{"compound": "In2GaP3", "space_group": "Cmc21", "method": "PET-OMat-S (machine-learned potential)", "shear modulus (Hill average) [GPa]": 36.99, "Young's modulus (Hill average) [GPa]": 92.93, "highest zone-centre vibration of the computed cell [cm⁻¹]": 344.9, "energy of mixing from GaP and InP in the P63mc structure [meV/atom]": 4.220, "Poisson's ratio (Hill average)": 0.256, "Vickers hardness (empirical estimate) [GPa]": 5.585}
{"compound": "Bi₃SbS₆", "system": "two-dimensional crystal", "method": "GGA-PBE", "remark": "doubtful", "electron affinity [eV]": 4.34}
{"compound": "Ge3Si3N8", "space_group": "C2", "system": "Ga substituting for Si (site 2 of 2), 1 in 6", "method": "WC", "remark": "doubtful: it includes the strain energy of another functional's geometry", "substitution energy [eV]": 2.70}
{"compound": "PbSbAsO₆", "space_group": "P312, No. 149", "method": "GGA-PBEsol", "remark": "doubtful: it includes the strain energy of another functional's geometry", "energy of mixing from PbSb2O6 and PbAs2O6 in the P-31m structure [meV/atom]": 14.81}
{"compound": "Ta", "space_group": "Im-3m", "system": "neutral Ta vacancy, 32-atom cell", "method": "GGA-PBE", "density of states within about 0.4 eV of the Fermi level [states/eV per atom]": 1.236}
{"compound": "ordered Sc₀.₅Ga₀.₅N", "space_group": "Pmmn, No. 59", "system": "(010) slab, 9.0 Å film", "method": "GGA-PBE", "surface energy [J/m2]": 0.85}
{"compound": "ditantalum pentoxide (Ta₂O₅)", "space_group": "Cmmm, No. 65", "method": "PW91", "remark": "doubtful: it includes the strain energy of another functional's geometry", "formation energy [eV/atom]": -2.93, "experiment": "Ta2O5 (phase not stated): formation enthalpy -2100 kJ/mol (298 K)"}
{"compound": "ordered W₀.₅Mo₀.₅SSe", "space_group": "P6̄m2, No. 187", "method": "HSE", "calculated widest gap near the Fermi level [eV]": 1.067, "calculated gap between filled and empty levels [eV]": 1.067, "experiment": "W0.5Mo0.5SSe (alloy, P63/mmc): optical gap 1.74 eV (nanostructure, UV-Vis absorbance)"}
{"compound": "VZrTiN₃", "space_group": "P3m1, No. 156", "system": "P_N (next to 3 Ti and 3 V), 1 in 12", "method": "RPBE", "remark": "doubtful: it includes the strain energy of another functional's geometry", "substitution energy [eV]": 2.08}
{"compound": "CrB-type niobium monoboride", "system": "(001) slab, 4.7 Å film", "method": "r²SCAN", "surface energy [J/m2]": 3.37}
{"compound": "Al2O3", "space_group": "R-3", "system": "(11-20) surface, 9.6 Å film", "method": "BLYP+D3(BJ)", "electron affinity [eV]": 3.27, "experiment": "Al2O3 (phase not stated): electron affinity 1.35 eV"}
{"compound": "beta-trisilicon tetranitride", "system": "C_N (site 1 of 2), 12.5% C", "method": "GGA-PBE", "remark": "doubtful", "net spin moment of the cell [μB]": 0.111, "largest spin moment on one atom [μB]": 0.048}
{"compound": "HfTaAlC", "space_group": "P-3m1", "system": "O substituting for C (next to 6 Ta), 1 in 8", "method": "GGA-PBE", "density of states within about 0.4 eV of the Fermi level [states/eV per atom]": 0.358}
{"compound": "ordered WS₁.₅Se₀.₅", "space_group": "P3m1, No. 156", "system": "under +1% of biaxial strain in the (0001) plane", "method": "r2SCAN+rVV10", "calculated widest gap near the Fermi level [eV]": 0.907, "calculated gap between filled and empty levels [eV]": 0.907}
{"compound": "TiMoS₂Se₂", "space_group": "P6̄m2, No. 187", "system": "Br_S, 1 in 8", "method": "r²SCAN", "density of states within about 0.4 eV of the Fermi level [states/eV per atom]": 0.384}
{"compound": "TiTaGe₂Si₂", "space_group": "F222, No. 22", "method": "r²SCAN", "lattice constant a [Å]": 4.904, "lattice constant b [Å]": 8.511, "lattice constant c [Å]": 8.669, "density [g/cm³]": 7.897, "mean distance to the nearest neighbour [Å]": 2.572, "shortest distance between two atoms [Å]": 2.552}